Crystal	Symmetry	Case	Theory	Remark	Result	observed
Al₂CoNi₂Rh₃	Fmmm	-	PBEsol	-	V/N 12 Å3/atom	-
Ru₂Ta₅V₃W₂	I4mm	-	PET-OMat-S (machine-learned potential)	-	E_form -0.2 eV atom⁻¹	-
CdCu₂GeSSeTe₂	Cm	-	r²SCAN	-	maximum zone-centre vibrational frequency of the computational cell 311.8 cm-1; ΔE_mix vs. Fmm2 Cu₂CdGeSe₂Te₂ and Fmm2 Cu₂CdGeS₂Te₂ -1.581 meV/atom	-
ceria (cerium(IV) oxide)	Fm-3m	(111) in-plane biaxial strain of +1%	DD-r²SCANH	-	theoretical smallest valence-to-conduction band gap at the same k-point 3.376 eV	unstrained CeO2 (fluorite, Fm-3m): smallest direct gap 3.37 eV (powder, diffuse reflectance)
InAl2P3	Imm2	at 4 GPa	r²SCAN	-	longest center-to-vertex distance in the Al coordination polyhedron 2.349 angstrom; relative volume change -4.290 %	-
AuBaTe₃Y	P2₁/m	at the lattice parameters of BaScAuTe₃	HSE06	-	theoretical bandgap 0.6 eV	-
Cu₂FePt	P4mm	at the lattice parameters of FeNiCu₂	PBEsol	-	lowest zone-center optical phonon frequency (negative if imaginary) 123.1 cm-1	-
CuNa₂NbS₄	I-42m	-	PET-OMat-S (machine-learned potential)	-	elastic tensor component C44 2.32 GPa; Voigt-Reuss-Hill Poisson ratio ν_VRH 0.414	-
CGe₃	P6₃mc	-	PET-MAD-S 1.6 (machine-learned potential)	-	lowest zone-center optical phonon frequency (negative if imaginary) 57.11 cm-1	-
CdZn3Te2Se2	Amm2	-	HSE06	-	V/N 27 Å3/atom	-
CrTi₂	Cmcm	-	LAK	-	electronic density of states near the Fermi level (within about 0.2 eV) 1.265 states/eV per atom	-
monoclinic silicon monoarsenide	-	-	rVV10	without LO-TO splitting	highest phonon wavenumber at q = 0 (without LO–TO splitting) 490 cm-1	-